{"formula": "AuCu₈", "sg": "No. 139", "xc": "GFN1-xTB (tight binding)", "bulk modulus K [GPa]": 80}
{"formula": "C₂₆H₁₇I₂NO₄", "sg": "No. 2", "xc": "rVV10", "VRH shear modulus G [GPa]": 2.89, "E_Hill [GPa]": 7.99, "ν_VRH": 0.380}
{"formula": "C₁₄H₂₂CuN₄", "sg": "No. 2", "case": "at 1 GPa", "xc": "HSE06+D3(BJ)", "remark": "doubtful: the cell isn't fully relaxed", "atomic volume [Å^3/atom]": 7.7, "experiment": "C14H22CuN4 (P-1) at ambient pressure: volume = 8.91 Å³/atom (173 K, diffraction)"}
{"formula": "ordered InAs₀.₂Sb₀.₈", "sg": "No. 160", "xc": "DFT (LDA)", "electronic density of states near the Fermi level (within about 0.2 eV) [states/eV per atom]": 0.045}
{"formula": "Ti₃Al₄", "sg": "No. 139", "xc": "DFT (r2SCAN)", "D_calc [g/cm3]": 3.699, "average nearest-neighbor distance [Å]": 2.764, "lattice constant a [Å]": 2.970, "lattice parameter c [Å]": 25.61, "mean first-shell distance ⟨R⟩ for the Al site [Å]": 2.881}
{"formula": "Sc₃CoAg₂", "sg": "No. 123", "case": "+2.25% biaxial strain parallel to (001), zero out-of-plane strain", "xc": "DFT (PBEsol)", "computed band gap [eV]": 0.00}
{"formula": "CaSnO₃", "sg": "No. 148", "case": "-1.5% isotropic strain within the (0001) plane", "xc": "DFT (r2SCAN)", "remark": "doubtful", "hole effective mass mh* harmonically averaged over directions [mₑ]": 2.486}
{"formula": "Pd₄In₃Sn₃", "sg": "No. 2", "xc": "DFT (r2SCAN)", "atomic volume [Å^3/atom]": 20.5}